Simulation summary

Task: estimate the r²SCAN+U result for ferrous chromate (space group I4_1md).
Answer: atomic volume 9.7 Å3/atom

Task: estimate the r²SCAN+rVV10 result for CsTl3Cl4 (space group Im-3m).
Answer: atomic volume 29.0 Å3/atom

Q: What does r²SCAN+rVV10 give for (N4H4)(Cl2)2 (space group P-1)?
A: The atomic volume is 14.5 Å3/atom.

Task: estimate the r2SCAN result for NdMnGe (space group P4/nmm).
Answer: atomic volume 21.7 Å3/atom

Task: estimate the PBE result for Ca2Hf3Zr2O12 (space group P-1).
Answer: atomic volume 12.8 Å3/atom

Q: What does r²SCAN+rVV10 give for La6Ru3I2 (space group P-3m1)?
A: The atomic volume is 30.8 Å3/atom.

Task: estimate the HSE06 result for CaPoF6 (space group P-1).
Answer: atomic volume 14.4 Å3/atom

Task: estimate the r2SCAN result for HfCo4Sn (space group F-43m).
Answer: atomic volume 13.7 Å3/atom

Q: What does r2SCAN give for Rb3NaCoH6 (space group R-3m)?
A: The atomic volume is 21.0 Å3/atom.

Q: What does r2SCAN give for InSbO4 (space group I41md)?
A: The atomic volume is 12.3 Å3/atom.

Q: What does r²SCAN+rVV10 give for Cs3Cm2Br9 (space group P-3m1)?
A: The atomic volume is 37.6 Å3/atom.

Q: What does r²SCAN+rVV10 give for Tl2Mg3(CN2)4 (space group C2/m)?
A: The atomic volume is 13.4 Å3/atom.

Q: What does PBE give for gadolinium disulfide (space group P4/nmm)?
A: The atomic volume is 20.3 Å3/atom.

Q: What does r2SCAN give for thallium cadmium trifluoride (space group R3m)?
A: The atomic volume is 17.2 Å3/atom.

Q: What does r2SCAN give for NaLiCO3 (space group P-62m)?
A: The atomic volume is 11.0 Å3/atom.
When NaLiCO3 (P1) is measured, the volume is 10.78 Å³/atom (295 K, diffraction).

Task: estimate the r2SCAN result for beryllium tetrafluoroborate (space group Cc).
Answer: atomic volume 12.4 Å3/atom